First-principles data

Task: estimate the DFT (LDA) result for the (11-20) surface of CdGeN2 (R3m) (10.0 Å film) (remark: doubtful: the gap is so narrow that the bands may be crossed or inverted).
Answer: calculated Eg^dir 0.189 eV

Q: What does HSE06@PBE give for the (11-20) Li2NbBiO6 surface (R-3) (5.2 Å film)?
A: The electron affinity (EA) is 5.28 eV.

Q: What does PET-OMat-S (machine-learned potential) give for neutral sodium on the lithium site (NaLi) in NaLiNb2O6 (R3) (40-atom cell, from the pure elements)?
A: The formation enthalpy is 0.36 eV.

Q: What does DFT (LDA) give for the (1 0 1) W2B surface (I4/mcm) (5.4 Å film) (remark: doubtful: it includes the strain energy of another functional's geometry)?
A: The surface energy per unit area is 3.95 J m⁻².

Q: What does DFT-PBEsol give for the neutral aluminum vacancy (VAl) (site 1 of 2) in ordered Ga0.25Al0.75N (P-42m) (under -3% of biaxial strain in the (001) plane, 32-atom cell)?
A: The average nearest-neighbor outward relaxation at the defect site is 0.172 Å and the largest atomic shift in the host crystal is 0.173 Å.

Task: estimate the DFT-PBE result for neutral strontium on the tantalum site (SrTa) in cubic double perovskite Sr2AlTaO6 (40-atom cell).
Answer: total spin magnetic moment of the cell 3 Bohr magnetons and largest local magnetic moment (spin contribution) 0.248 Bohr magnetons

Task: estimate the revTPSS result for the (0001) surface of akimotoite (MgSiO3) (R-3) (18.3 Å film).
Answer: ionization potential (IP) 4.88 eV

Task: estimate the DFT-PBEsol result for the (10-10) surface of wurtzite LiBr (P63mc) (3.6 Å film).
Answer: surface energy per unit area 0.15 J m⁻²

Task: estimate the DFT-HSE06 result for a (110) surface slab of ZnSe (about 8 Å thick).
Answer: calculated band gap 3.02 eV

Q: What does DFT (LDA) give for a freestanding sheet of InTe (P63/mmc) (3 layers)?
A: The cleaving energy is 0.17 J m⁻².

Q: What does MACE-MPA-0 (machine-learned potential) give for the (11-20) RbGdSe2 surface (R-3m) (8.4 Å film)?
A: The surface energy per unit area is 0.54 J m⁻².

Q: What does PBE+D3 give for the (11-20) LiInS2 surface (R3m) (7.5 Å film) (remark: doubtful: it includes the strain energy of another functional's geometry)?
A: The surface energy per unit area is 0.50 J m⁻².

Task: estimate the DFT-PBEsol result for the neutral zinc vacancy (VZn) in ZnAl2O4 spinel (28-atom cell, from the pure elements).
Answer: formation enthalpy 6.51 eV

Task: estimate the DFT-PBEsol result for the (11-20) InYAl2N4 surface (P3m1) (5.1 Å film) (remark: doubtful: it includes the strain energy of another functional's geometry).
Answer: surface energy per unit area 1.43 J m⁻²

Task: estimate the SevenNet-l3i5 (machine-learned potential) result for FePd (R-3m).
Answer: K0 186 GPa

Q: What does DFT-PBE give for ordered CdSe0.25S0.75 (P-43m) (remark: doubtful: it includes the strain energy of another functional's geometry)?
A: The energy of mixing ΔE_mix (reference states: CdSe and CdS, both in space group F-43m) is 4.645 meV atom⁻¹.

Task: estimate the MACE-MPA-0 (machine-learned potential) result for ordered In0.5Ga0.5Te (I222) (remark: doubtful: the cell and its end members may not have kept one structure).
Answer: energy of mixing ΔE_mix (reference states: InTe and GaTe, both in space group I4/mcm) 10.39 meV atom⁻¹

Task: estimate the DFT-PBE result for the (010) surface of HfSnO4 (Cmmm) (3.4 Å film).
Answer: work function Φ 5.87 eV

Task: estimate the MACE-MPA-0 (machine-learned potential) result for Al2SiO5 (Cmcm).
Answer: cell volume per atom 9.5 Å³ per atom
Experiment gives Al2SiO5 (P-1) a volume of 9.17 Å³/atom (diffraction).

Task: estimate the PBE+D3(BJ) result for a neutral zinc self-interstitial (Zn_i) in MgZn2O3 (P3m1) (under +0.75% of biaxial strain in the (0001) plane ({111} on the underlying cubic axes), 24-atom cell, from the pure elements) (remark: doubtful: it includes the strain energy of another functional's geometry).
Answer: formation enthalpy 3.73 eV

Q: What does DFT-HSE06 give for a sheet of delta-GaSe (P63mc) (3 layers)?
A: The calculated band gap is 2.09 eV.
Experimentally, GaSe (P63mc) has a band gap of 2.3 eV (film, 3 layers, 77 K, scanning tunnelling spectroscopy).

Task: estimate the PET-OMat-S (machine-learned potential) result for Fe6Sn2GeSi3 (P-6m2) (remark: doubtful: the cell and its end members may not have kept one structure).
Answer: energy of mixing ΔE_mix (reference states: Fe2GeSi and Fe2SnSi, both in space group P-6m2) -4.444 meV atom⁻¹

Q: What does DFT-PBEsol give for the neutral tantalum vacancy (VTa) in TaWN2 (Pmm2) (32-atom cell, from the pure elements)?
A: The formation enthalpy is 0.16 eV.

Q: What does DFT-PBEsol give for Li2PdH4 (I4/mmm)?
A: The calculated band gap is 1.25 eV.

Q: What does DFT-r2SCAN give for the (1 0 0) CoNi2Si6 surface (I4/mmm) (5.7 Å film) (remark: doubtful: it includes the strain energy of another functional's geometry)?
A: The surface energy per unit area is 1.73 J m⁻².

Task: estimate the DFT-PBE result for the (1 0 0) PtNiSi2 surface (Pmn21) (3.5 Å film).
Answer: average DOS within approximately ±0.2 eV of the Fermi level 0.620 states/eV per atom

Q: What does DFT-PBEsol give for the (11-20) YTeCl surface (P63mc) (4.2 Å film)?
A: The ionization potential (IP) is 5.80 eV.

Task: estimate the DFT-PBEsol result for Na2LiSc3N3Cl3 (Cm) (remark: doubtful).
Answer: directional harmonic mean hole mass ⟨1/mh*⟩⁻¹ 5.308 m_e

Q: What does DFT-PBEsol give for the (1 1 0) PtNi2 surface (I4/mmm) (9.3 Å film)?
A: The average nearest-neighbor distance is 2.434 Å, the separation of the film's two opposite outermost atomic planes is 7.525 Å and the shortest nearest-neighbor distance is 2.354 Å.

Task: estimate the DFT-PBEsol result for InAl4GaAs6 (P3m1).
Answer: E_form -0.35 eV atom⁻¹

Q: What does DFT-PBE give for Si4GeSn3 (Pmm2)?
A: The average DOS within approximately ±0.4 eV of the Fermi level is 0.087 states/eV per atom.

Q: What does DFT-PBEsol give for ordered Ta0.5Nb0.5N (P-6m2)?
A: The elastic stiffness c13 is 185.2 GPa, the elastic stiffness c33 is 673.4 GPa, the elastic stiffness c44 is 220.4 GPa, the Hill-averaged Poisson ratio is 0.238, the longitudinal wave velocity of the polycrystalline aggregate is 7.361 km/s and the aggregate shear-wave velocity VS is 4.313 km/s.